DFT results

Formula & Space group & System & Theory & Remark & Result & experiment \\
\hline
trigonal PbNbCSn & P3m1, No. 156 & at p = 1 GPa & PBE+SOC & - & density of states within about 0.2 eV of the Fermi level 0.659 states/eV per atom; mean Fermi velocity 3.780 10⁵ m/s & - \\
wurtzite CdSe & P63mc & -0.5% uniaxial strain along [0001] & DFT (PBE) & - & theoretical band gap 0.55 eV & unstrained CdSe (P63mc): band gap = 1.74 eV (300 K) \\
trigonal MgZn$_3$S$_4$ & P3m1, No. 156 & - & DFT (PBEsol) & without LO-TO splitting & highest zone-center phonon frequency 388 cm⁻¹ & - \\
trigonal TaW$_2$Mo$_2$C$_5$ & P3m1, No. 156 & - & DFT (PBEsol) & - & volume 10.4 Å³ per atom & - \\
tetragonal Na$_6$AsPSe$_8$ & P$\bar{4}$, No. 81 & (001)-plane biaxial strain: -1.5% & DFT (PBEsol) & - & energy relative to the unstrained cell 1.664 meV/atom; mean in-plane stress, positive in tension -0.630 GPa & - \\
monoclinic KGaCl$_2$Br$_2$ & C2/m, No. 12 & - & DFT-LDA & - & volume 25.3 Å³ per atom & - \\
tetragonal Zr$_2$GeSiO$_8$ & P$\bar{4}$m2, No. 115 & - & PBE0@PBE & - & theoretical band gap 7.13 eV & - \\
B2 WMo & - & - & WC & doubtful: it includes the strain energy of another functional's geometry & energy relative to the Cmmm order -8.403 meV/atom & - \\
tetragonal ScZnAlC$_2$ & P$\bar{4}$m2, No. 115 & - & MACE-MPA-0 (machine-learned potential) & without LO-TO splitting & highest zone-center phonon frequency 576 cm⁻¹ & - \\
monoclinic HfVMo$_2$ & P2/m, No. 10 & - & DFT (PBEsol) & - & density of states within about 0.2 eV of the Fermi level 1.114 states/eV per atom; mean Fermi velocity 3.916 10⁵ m/s & - \\
monoclinic MoNbTi$_2$O$_8$ & C2/m, No. 12 & (010)-plane biaxial strain: -3% & r2SCAN meta-GGA & doubtful & volume 10.7 Å³ per atom & - \\
wurtzite MgO & P63mc & +3.38% shear strain between [1-100] and [11-20] & DFT (PBEsol) & without LO-TO splitting & highest zone-center phonon frequency 531 cm⁻¹ & unstrained MgO (rocksalt, Fm-3m): highest zone-centre phonon = 401 cm⁻¹ (powder, IR absorption) \\